First-principles data

At the OFR2 level, Ru2CuAl6 (space group C2/c) (remark: doubtful: it includes the strain energy of another functional's geometry) shows a formation energy of -0.28 eV per atom.
Experiment gives unstrained Ni3Co (alloy, Fm-3m) a saturation moment per atom of 0.9625 μB (magnetic induction). At the HISS level, Ni3Co (space group P6_3/mmc) (+2.4% biaxial strain in the (0001) plane) (remark: doubtful: the run may have ended in a false, metastable or unconverged electronic or spin state) shows a net magnetization of 1.10 μ_B/atom.
At the OFR2 level, KPbTa2O6 (space group Fm-3m) (+2% uniaxial strain along [110], other dimensions held) shows a near-Fermi-level density of states (DOS, window half-width ≈ 0.2 eV) of 0.254 states/eV per atom.
According to PBEsol+SOC, EuPtAl2 (space group R3m) (remark: doubtful) has a near-Fermi-level density of states (DOS, window half-width ≈ 0.2 eV) of 1.623 states/eV per atom.
According to PET-OMat-S (machine-learned potential), Cr3Co (space group Pm-3n) has a formation energy of 0.06 eV per atom.
According to r²SCAN, PtPd2Al (space group Fmmm) (-2% uniaxial strain along [100]) has a maximum distance from Pd to its first-shell neighbors of 3.135 Å and an average lateral strain of 0.915 %.
At the HSE level, CoNi2Al8 (space group P-1) shows a formation energy of -0.29 eV per atom.
According to r²SCAN, Ba3Zr2O7 (space group I4/mmm) has a mean atomic volume of 16.1 Å³ per atom.
According to SevenNet-0 (machine-learned potential), ReNi4 (space group I4/m) has a lowest q = 0 optical phonon frequency ν_opt (minus sign if imaginary) of 140.9 cm⁻¹.
At the LDA level, Al5Sc3 (space group Cmmm) (on the lattice of Mg5Sc3) shows a near-Fermi-level density of states (DOS, window half-width ≈ 0.2 eV) of 0.686 states/eV per atom.
At the LDA level, InMnGaBr6 (space group P312) shows a compression modulus of 24 GPa.
According to PET-OMat-S (machine-learned potential), TaPt2Al3 (space group P4/mmm) has a mean atomic volume of 15.4 Å³ per atom.
According to r²SCAN, TlGaAl3O8 (space group Cm) has a mass per unit volume of 5.848 g/cc, an average nearest-neighbor distance ⟨d_NN⟩ of 1.889 Å, a cell length a of 10.43 Å, a length of lattice vector b of 5.771 Å, a lattice parameter c of 4.965 Å and a conventional unit cell angle β of 113.3 deg.
At the HSE03 level, Hf6ZrTiN2 (space group P4/mmm) (P4/mmm order with 67% unlike pairs) shows a theoretical band gap of 0.00 eV.
According to r²SCAN, Fe2Pd6Au (space group Fmmm) (spins alternating (010) planes) has a theoretical band gap of 0.00 eV.
According to HSE, Cu3Sn (space group P6_3/mmc) (remark: doubtful) has a near-Fermi-level density of states (DOS, window half-width ≈ 0.2 eV) of 0.191 states/eV per atom.
According to GGA-PBEsol, VAu (space group P2_1/m) has a mean atomic volume of 15.1 Å³ per atom.
Measurements on MnTe2 (Pa-3) find a formation enthalpy of -125.6 kJ/mol. According to MS-B86bl, manganese ditelluride (space group P6_3mc) (remark: doubtful: it includes the strain energy of another functional's geometry) has a formation energy of -0.32 eV per atom.
According to GGA-PBEsol, Y2OsPt3Si4 (space group P-4m2) has a mean atomic volume of 16.7 Å³ per atom.
At the HSE level, MnIr2 (space group Cmcm) (remark: not the ground state; doubtful: it includes the strain energy of another functional's geometry) shows a formation energy of 0.63 eV per atom.
When unstrained Nb5Se4 (I4/m) is measured, the band gap is 0 eV (a metal, no gap). At the HSE level, Nb5Se4 (space group I4/m) (+1.5% uniaxial strain along [100]) shows a theoretical band gap of 0.00 eV.
When Si0.4Ge0.6 (alloy, amorphous) is measured, the optical gap is 1.41 eV (film, hydrogenated alloy). At the r²SCAN level, ordered Si0.4Ge0.6 (space group R3m) (at 4.5 GPa) shows a theoretical band gap of 0.64 eV.
According to MACE-MPA-0+D3(BJ) (machine-learned potential), lithium orthoantimonate (space group C2/m) has a lowest q = 0 optical phonon frequency ν_opt (minus sign if imaginary) of 201.3 cm⁻¹.
According to r²SCAN, CaCoZn3 (space group Pm-3m) (at 15 GPa) has a near-Fermi-level density of states (DOS, window half-width ≈ 0.2 eV) of 0.353 states/eV per atom.
At the PBEsol+DMFT level, HfFe2 (space group Fd-3m) (on the lattice of HfMo2) shows a largest long-lived d-shell local moment in the paramagnetic state of 1.676 Bohr magnetons, an instantaneous d-shell moment (maximum over sites) of 2.372 Bohr magnetons and an effective mass enhancement of 3.591.
At the BEEF-vdW level, AuCdSb (space group P2_13) shows a mean atomic volume of 26.5 Å³ per atom.
At the r2SCAN+D3(BJ) level, C12H12N2O2 (space group P-1) (at 3 GPa) shows a mean atomic volume of 7.7 Å³ per atom.
At the GGA-PBEsol level, Ti2MnCoSb2 (space group R3m) shows a net magnetization of 0.33 μ_B/atom.
According to rMS-RPBEl, CrMn3Ni2 (space group Amm2) has a mean atomic volume of 10.5 Å³ per atom.
According to r2SCAN-L, Ta5Al (space group Cmmm) has a theoretical band gap of 0.00 eV.
According to HSE03, VCr (space group Imma) has a compression modulus of 245 GPa.
At the HSE level, TaPt6Pb (space group Cmmm) (Cmmm order) shows a near-Fermi-level density of states (DOS, window half-width ≈ 0.4 eV) of 0.459 states/eV per atom.